orthorhombic CdHgPb₃Se₅ (Imm2, orthorhombic) was studied in r2SCAN (remark: doubtful: it includes the strain energy of another functional's geometry), where its formation energy equals -0.43 eV/atom. monoclinic Zn₃Bi₂S₂Cl₈ (C2/m, monoclinic) was studied in PBE+D3 (remark: doubtful: it includes the strain energy of another functional's geometry), where its formation energy equals -0.96 eV/atom. Within rev-vdW-DF2, tetragonal ordered Ge₂.₅Sn₀.₅N₄ (I-4, tetragonal) is found to have a formation energy of 0.03 eV/atom. Within PBEsol, InGa3Sb3As (Cm) is found to have a formation energy of -0.13 eV/atom. Within PBE+D3(BJ), trigonal HfVNbS₆ (P3m1, trigonal) is found to have a formation energy of -1.21 eV/atom. Within SevenNet-0 (machine-learned potential), tetragonal SrCuMnAs₂ (I-4m2, tetragonal) is found to have a formation energy of -0.57 eV/atom. cubic Sr₂InTaO₆ (Fm-3m, cubic) was studied in r2SCAN (remark: doubtful: it includes the strain energy of another functional's geometry), where its formation energy equals -2.97 eV/atom. hexagonal Ta₂Fe₃Ga (P6₃/mmc, hexagonal) was studied in PET-OMat-S (machine-learned potential), where its formation energy equals -0.27 eV/atom. Within PBEsol, trigonal MgCd₂ZnS₄ (P3m1, trigonal) is found to have a formation energy of -0.86 eV/atom. Within PET-OMat-S (machine-learned potential), rhombohedral Hf₇CN₆ (R-3m, rhombohedral) is found to have a formation energy of -1.71 eV/atom. Within rSCAN, monoclinic TiIrRu₂Si₄ (Pm, monoclinic) (remark: doubtful: it includes the strain energy of another functional's geometry) is found to have a formation energy of -0.47 eV/atom. rhombohedral Hf₃CN (R3m, rhombohedral) was studied in PBE (remark: doubtful: it includes the strain energy of another functional's geometry), where its formation energy equals -1.14 eV/atom. monoclinic SnGe₄SiN₈ (C2/m, monoclinic) was studied in PET-OMat-S (machine-learned potential), where its formation energy equals -0.07 eV/atom. SrBaZr2O6 (P4/mmm) was studied in r2SCAN, where its formation energy equals -3.62 eV/atom. orthorhombic YReRh₂Si₂ (Cmmm, orthorhombic) was studied in SCAN (remark: doubtful: it includes the strain energy of another functional's geometry), where its formation energy equals -0.80 eV/atom. hexagonal LaNiAl (P-62m, hexagonal) was studied in PET-OMat-S (machine-learned potential), where its formation energy equals -0.51 eV/atom. NbFeSb (F-43m) was studied in r2SCAN, where its formation energy equals -0.27 eV/atom. Within PBE+D3(BJ), hexagonal TiMoSe₂S₂ (P-6m2, hexagonal) is found to have a formation energy of -0.95 eV/atom. Within PET-OMat-S (machine-learned potential), rhombohedral ordered NiGe₀.₂₅Si₀.₇₅ (R3, rhombohedral) is found to have a formation energy of -0.32 eV/atom. tetragonal LuScO₂Cl₂ (P4mm, tetragonal) was studied in LDA (remark: doubtful: it includes the strain energy of another functional's geometry), where its formation energy equals -3.25 eV/atom. orthorhombic Pb₃Si₅Ge₈ (Pmm2, orthorhombic) was studied in r2SCAN (remark: doubtful: it includes the strain energy of another functional's geometry), where its formation energy equals 0.19 eV/atom. Within MACE-MPA-0 (machine-learned potential), rhombohedral Cd₂ScAl₃O₈ (R-3m, rhombohedral) is found to have a formation energy of -2.65 eV/atom. PX-phase PbTiO₃ was studied in PBEsol, where its formation energy equals -2.37 eV/atom. In experiments on PbTiO3 (distorted CaTiO3 type, P4mm), the formation enthalpy is -286.5 kcal/mol, or -2.485 eV/atom (298 K). Within PBE+D3, rhombohedral Cd₅Zn₃S₇Se (R3m, rhombohedral) is found to have a formation energy of -0.78 eV/atom. W2NbCN2 (Cm) (Cm order with 44% unlike pairs) was studied in TPSS (remark: doubtful: it includes the strain energy of another functional's geometry), where its formation energy equals -0.38 eV/atom. Within r2SCAN, trigonal In₄GaAlAs₆ (P3m1, trigonal) is found to have a formation energy of -0.41 eV/atom. A two-dimensional structure of TeMoO₆ was studied in PBE, where its formation energy equals -1.19 eV/atom. collapsed tetragonal CaFe₂As₂ was studied in PBEsol, where its formation energy equals -0.60 eV/atom. Within PBE, SrPbZr2O6 (Pmm2) (remark: doubtful: it includes the strain energy of another functional's geometry) is found to have a formation energy of -2.95 eV/atom. Within r²SCAN+D3(BJ), ReSTe (R3m) is found to have a formation energy of -0.08 eV/atom. HfZrGe2O8 (I-4m2) was studied in PBE (remark: doubtful: it includes the strain energy of another functional's geometry), where its formation energy equals -2.51 eV/atom. Within AM05, L21 MnCo₂Ge (remark: doubtful: it includes the strain energy of another functional's geometry) is found to have a formation energy of -0.23 eV/atom. Experimentally, MnCo2Ge (Fm-3m) has a formation enthalpy of -126.4 kJ/mol (powder, 298 K, high-temperature direct synthesis calorimetry).